{"compound": "LaPa2O6", "space_group": "Immm", "method": "HSE", "remark": "the magnetic order is undecided", "maximum local magnetic moment [μ_B]": 0.41, "μ_0M_s [T]": 0.00, "ferromagnetic stabilization energy relative to the lowest competing magnetic order [meV per magnetic atom]": -2}
{"compound": "(010) triclinic Ni₈GeSi₇ surface", "space_group": "P1̄", "system": "non-spin-polarized", "method": "r²SCAN", "WF [eV]": 4.8}
{"compound": "monoclinic SrRu₃O₉", "space_group": "P2₁/m", "system": "neutral oxygen-site vacancy (VO)", "method": "r²SCAN", "change in net magnetic moment per vacancy [μ_B]": 0.00}
{"compound": "trigonal La₃Ga₅ZrO₁₄", "space_group": "P321", "method": "r²SCAN", "modulus of rigidity [GPa]": 48, "tensile modulus [GPa]": 128}
{"compound": "Cu2MgSiSeS3", "space_group": "Cm", "system": "(001) surface", "method": "r2SCAN+rVV10", "semi-local DFT electron affinity (EA) [eV]": 3.08, "semilocal ionization energy [eV]": 4.98}
{"compound": "cubic pyrochlore Ca₂Ta₂O₇", "system": "interstitial hydrogen atom (Hᵢ)", "method": "the study of a defect (r2SCAN, against HSE06's band edges)", "defect formation energy E_f (E_F at midgap, most favorable chemical potentials) [eV]": 0.12}
{"compound": "triclinic Ca₃Fe₃N₅", "space_group": "P1", "method": "r²SCAN", "ΔE_f [eV per atom]": -0.7}
{"compound": "CdGaPS", "space_group": "Pca21", "method": "r²SCAN", "ΔE_f [eV per atom]": -0.6}
{"compound": "Mg3AuGa3", "space_group": "C2/m", "method": "r²SCAN", "magnetization M [μ_B/atom]": 0.0}
{"compound": "monoclinic Pd₁₆B₃", "space_group": "C2/c", "method": "LDA", "modulus of rigidity [GPa]": 50, "tensile modulus [GPa]": 139}
{"compound": "orthorhombic YIn₁₁Mo₁₂O₄₈", "space_group": "Cmmm", "method": "r2SCAN+U", "crystallographic density D_x [g/cm³]": 6.22, "formation energy with respect to competing phases [meV/atom]": 21}
{"compound": "tetragonal Mg₂₄Zn₇CrTe₃₂", "space_group": "P4̄2m", "method": "r2SCAN+rVV10", "remark": "the magnetic order is undecided", "magnetization M [μ_B/atom]": 0.1}
{"compound": "monoclinic CaCu", "space_group": "P2₁/m", "method": "r²SCAN", "volume per atom [Å3/atom]": 24}
{"compound": "monoclinic CuRhTe₄", "space_group": "P2₁/c", "method": "r²SCAN", "crystallographic density D_x [g/cm³]": 7.93, "formation energy with respect to competing phases [meV/atom]": 10, "cohesion energy [eV per atom]": 3.33, "density of states at the Fermi energy [per eV per atom]": 0.17}
{"compound": "MgZnSnO4", "space_group": "P4122", "system": "neutral O vacancy", "method": "r²SCAN", "change in net magnetic moment per vacancy [μ_B]": 0.00}
{"compound": "monoclinic Li₂Sc₂B₂TeO₁₀", "space_group": "P2₁/c", "method": "r²SCAN", "volume per atom [Å3/atom]": 10}
{"compound": "tetragonal CaMg₄Ga₂", "space_group": "P4₂/mnm", "method": "r²SCAN", "bulk modulus K [GPa]": 44}
{"compound": "Ta4MoC4", "space_group": "I4/m", "system": "compare: mixture", "method": "LDA", "theoretical E_g (LDA) [eV]": 0.00}
{"compound": "hexagonal SmZnGa", "space_group": "P6₃/mmc", "method": "r²SCAN", "remark": "4f moments left out", "magnetization M [μ_B/atom]": 0.0}
{"compound": "tetragonal KAc₅Se₈", "space_group": "I4̄", "method": "r2SCAN+rVV10", "volume per atom [Å3/atom]": 30}
{"compound": "(131) orthorhombic MnNi₅ surface", "space_group": "Cmmm", "method": "r²SCAN", "DFT-r2SCAN CO adsorption energy [eV]": -1.91}
{"compound": "Cu2TiAl", "space_group": "Fm-3m", "method": "r²SCAN", "bulk modulus K [GPa]": 150}
{"compound": "(112̄1) hexagonal ZrReSi surface", "space_group": "P6̄2m", "method": "RPBE", "DFT (RPBE) adsorption energy for H* [eV]": -1.14, "DFT (RPBE) adsorption energy for N* [eV]": -1.75, "difference in energy of adsorption (H minus N) at the GGA-RPBE level [eV]": 0.613}
{"compound": "monoclinic Ga₅As₃Te₃", "space_group": "Pc", "method": "r²SCAN", "theoretical band-gap energy [eV]": 0.1}
{"compound": "(130) orthorhombic Hf₃AsN surface", "space_group": "Cmcm", "method": "r²SCAN", "WF [eV]": 3.6}
{"compound": "orthorhombic Bi₂SiO₅", "space_group": "Cmc2₁", "method": "DD-RSH-CAM with spin-orbit coupling", "theoretical band-gap energy [eV]": 4.7}
{"compound": "tetragonal YPt₂Si₂", "space_group": "P4/nmm", "method": "r²SCAN", "bulk modulus K [GPa]": 167}
{"compound": "Hf3GeO8", "space_group": "I-42m", "method": "a learned potential, on slabs that it relaxed and DFT didn't", "average surface energy of the equilibrium crystal shape from slabs relaxed with a machine-learned potential rather than DFT [J m-2]": 1.84, "area fraction of the dominant facet family in the Wulff shape (MLIP-relaxed slabs, no DFT relaxation) [%]": 38, "flatness of the Wulff polyhedron based on surface slabs relaxed only with a machine-learned force field": 1.11, "elongation of the equilibrium crystal shape from slabs relaxed with a machine-learned potential rather than DFT": 1, "Wulff shape sphericity (MLIP-relaxed slabs, no DFT relaxation)": 0.96}
{"compound": "monoclinic SrSiN₂", "space_group": "P2₁/c", "method": "HSE", "theoretical lowest direct bandgap [eV]": 4.27, "measured": "band gap 4.2 eV (powder, diffuse reflectance)"}
{"compound": "Mn2TiS6", "space_group": "P-3m1", "method": "r2SCAN+rVV10", "modulus of rigidity [GPa]": 28, "tensile modulus [GPa]": 68}
{"compound": "trigonal AlGeTe₃", "space_group": "P3̄1m", "method": "QSGW with the vertex", "bandgap E_g (QSGW + vertex) [eV]": 2.15, "minimum vertical gap E_g,dir at the vertex-corrected QSGW level [eV]": 2.21}
{"compound": "α-Zr", "space_group": "P63/mmc", "system": "(10-12) surface", "method": "r²SCAN", "surface formation energy [J m-2]": 1.8, "measured": "Zr (α (hcp), P63/mmc): mean surface energy 1.9 J/m²"}